Simulation summary

Compound & Space group & System & observed & Method & Remark & Result \\
\hline
monoclinic Cu$_{3}$AgHg$_{2}$Sn$_{2}$Te$_{8}$ & C2 & - & - & HSE12 & doubtful: it includes the strain energy of another functional's geometry & Cu$_{2}$HgSnTe$_{4}$–Ag$_{2}$HgSnTe$_{4}$ mixing energy (I$\bar{4}$2m endmembers as reference) 2.186 meV per atom \\
orthorhombic Zr$_{2}$VMo$_{2}$Ir & Cmcm & - & - & DFT-PBEsol & - & theoretical E$_{gap}$ 0.0 eV \\
monoclinic TiSnS$_{3}$Se & Pm & nanosheet, 2 layers & - & HSE06+D3 & - & theoretical E$_{g}$ (direct) 1.158 eV \\
rhombohedral Sn$_{3}$PO$_{4}$F$_{3}$ & R3 & silicon-for-phosphorus substitution (SiP), 1 in 4 & undoped Sn3PO4F3 (R3): band gap 4.31 eV (powder, 295 K, diffuse reflectance) & DFT-HSE06 & - & theoretical largest spacing between adjacent energy levels near the Fermi level 4.628 eV; theoretical HOMO-LUMO energy gap ΔE$_{HL}$ 0.000 eV \\
Cs2BaI4 & C2/m & (010) surface, 12.7 Å film & - & r²SCAN+D4 & - & electron affinity (EA) 2.0 eV \\
tetragonal Co$_{2}$NbGe$_{2}$ & I4/mmm & - & - & DFT-HSE06 & - & N(E) within ~0.4 eV of E$_{F}$ 0.365 states/eV per atom; shear modulus (VRH average) 86.96 GPa; polycrystalline Young's modulus (Hill) 228.4 GPa; Hill-averaged Poisson ratio 0.313; aggregate compressional wave velocity V$_{P}$ 6.042 km s⁻¹; shear sound speed (polycrystalline) 3.151 km s⁻¹ \\
tetragonal CdZnSSe & P$\bar{4}$m2 & mercury-for-zinc substitution (HgZn) (next to 4 S), 1 in 8 & Cd0.5Zn0.5S0.5Se0.5 (wurtzite, P63mc): band gap 2.43 eV (film, 300 K, optical transmission) & evGW0@PBEsol & - & theoretical largest spacing between adjacent energy levels near the Fermi level 1.565 eV; theoretical HOMO-LUMO energy gap ΔE$_{HL}$ 1.565 eV \\
B2 ScZn & - & - & - & WC & - & N(E) within ~0.2 eV of E$_{F}$ 0.977 states/eV per atom; average Fermi velocity 3.393 10⁵ m/s \\
rhombohedral BaSb$_{2}$B$_{2}$O$_{7}$ & R32 & aluminum-for-boron substitution (AlB), 1 in 6 & - & DFT-HSE06 & doubtful: the cell isn't fully relaxed & theoretical largest spacing between adjacent energy levels near the Fermi level 3.739 eV; theoretical HOMO-LUMO energy gap ΔE$_{HL}$ 3.739 eV \\
spinel CdAl$_{2}$O$_{4}$ & - & - & - & DFT-HSE06 & - & density 5.224 g/cm3; average distance from each atom to its closest neighbor 1.962 angstrom; unit cell dimension a 8.367 angstrom; Al–neighbour distance averaged over the 6 closest atoms 1.938 angstrom \\
rhombohedral Sr$_{3}$V$_{2}$O$_{8}$ & R$\bar{3}$m & lead-for-strontium substitution ($\mathrm{Pb_{Sr}}$) (10-fold site), 1 in 6 & - & r²SCAN+rVV10 & - & substitution energy 4.6 eV \\
BaCaTe4 & P4/nbm & Na substituting for Ca, 1 in 8 & - & DFT-PBEsol & - & substitution energy 1.7 eV \\